First-principles data

Crystal & Space group & System & Method & Remark & V/N [Å^3/atom] & experiment \\
\hline
RhIrMnHf & F4̄3m & - & mBEEF & - & 15 & - \\
Ni₄Sr₃BaSi₄ & I4mm & pressurized to 1 GPa & PET-MAD-S 1.6 (machine-learned potential) & - & 24 & - \\
Sr2Ca2Cd2As2SbP & Cm & - & r²SCAN & - & 28 & - \\
InHfSeS & R3m & - & SevenNet-0 (machine-learned potential) & - & 25 & - \\
InCo₃N & Pm3̄m & - & GGA-PBEsol & - & 11 & - \\
SnAlAg₂Ba & Imm2 & - & r2SCAN+SOC & - & 25 & - \\
cobalt disilicide & P4/mmm & - & PET-OMat-S (machine-learned potential) & - & 13 & CoSi2 (Fm-3m): volume = 12.87 Å³/atom (diffraction) \\
CuRb₃I₂ & Immm & - & GGA-PBEsol & - & 47 & - \\
Cr₄NbHf & F4̄3m & +1.5% equibiaxial strain in (110) & GGA-PBEsol & - & 14 & - \\
InSc₃S & Pm3̄m & - & LAK & - & 23 & - \\
La₂SrS₂F₄ & I4/mmm & +1% equibiaxial strain in (001) & AM05 & - & 18 & - \\
ordered Ga₀.₇₅Al₀.₂₅Sb & Amm2 & uniaxial strain ε = +2.4% along [001] & HSEsol & - & 28 & - \\
OsHCl₆ & C2/m & pressurized to 2 GPa & rVV10 & - & 21 & - \\
Pb₃GeSe₄ & P4/mmm & - & GGA-PBEsol & - & 27 & - \\
Sb6WO12 & R-3 & - & r2SCAN+D3(BJ) & - & 16 & - \\
Ge₇STe₆ & R3̄m & - & r2SCANh & - & 25 & - \\
Ba₄AsI₅ & C2/m & - & r²SCAN & - & 49 & - \\
ZnRb₂GeSe₄ & I4̄2m & - & r²SCAN & - & 28 & - \\
PbLi₂GeS₄ & I4̄2m & - & mBEEF & doubtful: it relaxed to a cell whose proportions differ from the given one's by over 8% & 21 & - \\
SrCd2Bi2 & P-3m1 & - & HSE & - & 33 & - \\
AgRh₂Y₃ & P4/mmm & +0.75% equibiaxial strain in (001) & HSE & - & 22 & - \\
MnCrV₄ & P4/mmm & - & LDA & - & 12 & - \\
Si₅C₃ & I4̄2m & uniaxial strain ε = +1.5% along [001] & SevenNet-l3i5 (machine-learned potential) & - & 13 & - \\
Tl₂SbBi & I4̄2d & - & LDA & - & 37 & - \\